{"formula": "WMoSe2Te2", "sg": "Pm", "xc": "HSE06", "computed band-gap energy [eV]": 1.3}
{"formula": "CdPSe₃", "sg": "R-3", "case": "nanosheet, 2 layers thick", "xc": "rev-vdW-DF2", "average nearest-neighbor distance [angstrom]": 2.340, "geometric thickness (center to center of the outermost atoms) [angstrom]": 10.29, "average spacing between neighboring layers [angstrom]": 6.709}
{"formula": "rock-salt PbSe", "sg": "Fm-3m", "case": "(110) surface, 8.6 Å film", "xc": "HSEsol", "computed minimum vertical band gap [eV]": 1.625, "experiment": "bulk PbSe (rocksalt, Fm-3m): smallest direct gap 0.29 eV (300 K)"}
{"formula": "Sc₂Sb₂SeTe₅", "sg": "Cm", "case": "substitutional Si impurity at the Sc site (Si_Sc) (next to 1 Sb, 1 Sc and 7 Te), site fraction 1/6", "xc": "r²SCAN", "remark": "doubtful: it includes the strain energy of another functional's geometry", "energy of substitution [eV]": 2.5}
{"formula": "graphite (C)", "sg": "P6₃/mmc", "case": "neutral vacancy (Va_C) (site 2 of 2), relative to the pure elements, supercell of 36 atoms", "xc": "SCC-DFTB+LJ (tight binding)", "remark": "doubtful: it includes the strain energy of another functional's geometry", "defect formation energy [eV]": 8.2}
{"formula": "Mg₃ZnI₈", "sg": "P-3m1", "xc": "LDA", "computed band-gap energy [eV]": 2.2}
{"formula": "In₅P₃As₂(11-20) surface", "sg": "R3m", "case": "6.4 Å thick", "xc": "PBE", "average nearest-neighbor distance [angstrom]": 2.592, "separation of the film's two opposite outermost atomic planes [angstrom]": 4.925, "minimum nearest-neighbour distance [angstrom]": 2.540}
{"formula": "HfO₂(100) surface", "sg": "P4₂/nmc", "case": "3.6 Å thick", "xc": "r²SCAN", "EA [eV]": 2.0, "experiment": "HfO2 (phase not stated): electron affinity 2.7 eV"}
{"formula": "Ag₂In(11-20) surface", "sg": "R-3m", "case": "7.8 Å thick", "xc": "PBE", "average nearest-neighbor distance [angstrom]": 2.865, "separation of the film's two opposite outermost atomic planes [angstrom]": 6.825, "minimum nearest-neighbour distance [angstrom]": 2.787}
{"formula": "CdZnCl₄", "sg": "C2/m", "xc": "HSE06@PBE", "computed band-gap energy [eV]": 5.0}
{"formula": "CoNiB₂", "sg": "Pmc2₁", "xc": "PET-OMat-S (machine-learned potential)", "min. optical phonon freq. at Γ (imag. as negative) [1/cm]": 186.7}
{"formula": "TiSi", "case": "(010)-oriented film, thickness ~8 Å, Mo replacing the outermost Ti atoms", "xc": "LDA", "net magnetization [μ_B/atom]": 0.0}
{"formula": "MgO", "sg": "Fm-3m", "case": "(001) surface, 10.4 Å film", "xc": "r²SCAN", "computed minimum vertical band gap [eV]": 4.338, "experiment": "bulk MgO (Fm-3m): band gap 7.8 eV (direct)"}
{"formula": "CoNiIn2", "sg": "P4/mmm", "case": "(110) surface, 4.4 Å film", "xc": "PBEsol", "E_vac − E_F [eV]": 4.4}
{"formula": "CdMgZn2S4", "sg": "P3m1", "case": "neutral Zn vacancy (site 1 of 2), 32-atom cell", "xc": "LDA", "remark": "doubtful: the moment doesn't fit the electron count, so bands are partly filled on this k-mesh", "net spin magnetic moment per cell [μ_B]": 1.529, "largest atomic spin magnetic moment [μ_B]": 0.338}
{"formula": "vacancy-ordered double perovskite Cs₂TeI₆", "xc": "PBEsol", "computed minimum vertical band gap [eV]": 1.526}
{"formula": "CsKGe2I6", "sg": "R3m", "xc": "rSCAN", "direction-averaged hole mass m_h (harmonic mean) [m_0]": 0.194}
{"formula": "Ga₄AlPAs₄", "sg": "P1", "case": "neutral vacant Ga site (Va_Ga) (site 3 of 4), 30-site supercell", "xc": "PBE", "mean radial shift ⟨Δr⟩ of the defect's first neighbours (negative if inward) [angstrom]": -0.238, "max. displacement of host atoms [angstrom]": 0.253}
{"formula": "Cd₂Zn₂SiGeS₈", "sg": "C2/m", "xc": "RPBE+D3", "E_f [eV atom⁻¹]": -0.5}
{"formula": "NiS", "case": "(001)-oriented film, thickness ~14 Å, O replacing the outermost S atoms", "xc": "PBEsol", "net magnetization [μ_B/atom]": 0.4}
{"formula": "Al(311) surface", "case": "8.5 Å thick", "xc": "r²SCAN+D3(BJ)", "DOS within ~0.2 eV of E_F [states/eV per atom]": 0.428}
{"formula": "perovskite BaZrS₃(100) surface", "case": "10.8 Å thick", "xc": "HSE06", "computed minimum vertical band gap [eV]": 1.830, "experiment": "bulk BaZrS3 (Pnma): band gap 1.94 eV (powder)"}
{"formula": "Lu₂AlGaB₈", "sg": "Amm2", "xc": "vdW-DF-C09", "remark": "doubtful: it includes the strain energy of another functional's geometry", "energy of mixing ΔE_mix (reference states: LuAlB₄ and LuGaB₄, both in space group Cmmm) [meV/atom]": 1.772}
{"formula": "SnSi4C5", "sg": "R3m", "case": "B substituting for C (site 5 of 5), 6.67% B", "xc": "PBEsol", "a-axis lattice constant [angstrom]": 3.182, "c-axis length [angstrom]": 39.53, "avg. dopant–NN distance (4 neighbors) [angstrom]": 1.970, "change in cell volume per atom [%]": 1.363}
{"formula": "BN", "case": "substitutional Al impurity at the B site (Al_B) in a sheet, site fraction 1/16", "xc": "HSE06", "remark": "doubtful", "EA [eV]": 1.7}
{"formula": "CdCl2", "sg": "R-3m", "case": "sheet, 2 layers", "xc": "PBE0@PBE", "computed minimum vertical band gap [eV]": 5.814, "experiment": "bulk CdCl2 (R-3m): band gap 6.4 eV (single crystal, near-normal-incidence reflectance)"}
{"formula": "CoIrNi2Si8", "sg": "R-3m", "xc": "r²SCAN", "Debye temperature derived from elastic moduli [K]": 482.2}
{"formula": "WMo2Se6", "sg": "Cm", "case": "sheet, 2 layers", "xc": "LDA", "computed band-gap energy [eV]": 1.2}
{"formula": "GaAl₅N₆", "sg": "P3m1", "case": "neutral vacant Al site (Va_Al) (site 4 of 5), relative to the pure elements, supercell of 48 atoms", "xc": "SevenNet-0 (machine-learned potential)", "defect formation energy [eV]": 8.9}
{"formula": "Fe₂CoNi(001) surface", "sg": "Cmcm", "case": "4.0 Å thick", "xc": "PBEsol", "average nearest-neighbor distance [angstrom]": 2.339, "separation of the film's two opposite outermost atomic planes [angstrom]": 2.155, "minimum nearest-neighbour distance [angstrom]": 2.329}
{"formula": "Cr2C", "sg": "P-3m1", "case": "(10-10) surface, 9.7 Å film", "xc": "PBEsol", "remark": "doubtful", "average nearest-neighbor distance [angstrom]": 1.915, "separation of the film's two opposite outermost atomic planes [angstrom]": 8.196, "minimum nearest-neighbour distance [angstrom]": 1.883}
{"formula": "WMo₃Se₈", "sg": "P-6m2", "xc": "HSE06", "computed widest band gap in the vicinity of the Fermi level [eV]": 1.377, "computed gap between the highest occupied and lowest unoccupied levels [eV]": 1.377}